We ran DFT (LDA) on SiSSe (Ima2) and found that its computed smallest direct gap is 2.300 eV.
When gallium aluminum nitride (GaAl3N4) (P-43m) (+0.75% biaxial strain parallel to (001)) is calculated with GW (G₀W₀@r²SCAN), the computed smallest direct gap is 4.928 eV. When Al0.75Ga0.25N (alloy, wurtzite, P63mc) is measured, the band gap is 5.25 eV (film, 300 K, deep-UV photoluminescence).
When BaSbO3 (R-3) (-2.25% biaxial strain parallel to (11-20)) is calculated with DFT-HSE06, the computed smallest direct gap is 2.777 eV, the energy relative to the unstrained cell is 10.71 meV/atom and the mean in-plane stress, positive in tension is -5.314 GPa. When unstrained BaSbO3 (breathing-distorted cubic perovskite, Fm-3m) is measured, the smallest direct gap is 2.54 eV (powder, 300 K, diffuse reflectance spectroscopy).
When CaC2-type SrC2 (-1.2% biaxial strain parallel to (110)) is calculated with DFT-HSE06, the computed smallest direct gap is 3.776 eV, the energy relative to the unstrained cell is 2.780 meV/atom and the mean in-plane stress, positive in tension is -1.940 GPa.
When gold zinc aluminum telluride (AuZn2AlTe4) (I-42m) (in the AgZn2AlTe4 lattice) is calculated with HISS, the computed smallest direct gap is 1.997 eV.
We ran r²SCAN+D3(BJ) on AgBS2 (C2/c) (remark: doubtful: it relaxed to a cell whose proportions differ from the given one's by over 8%) and found that its computed smallest direct gap is 2.050 eV.
We ran MS-PBEl on cadmium gallium selenide (CdGa2Se2) (R-3m) (remark: doubtful: it relaxed to a cell whose proportions differ from the given one's by over 8%) and found that its computed smallest direct gap is 1.095 eV.
We ran GAM on MgAl2O4 (R3m) and found that its computed smallest direct gap is 4.606 eV.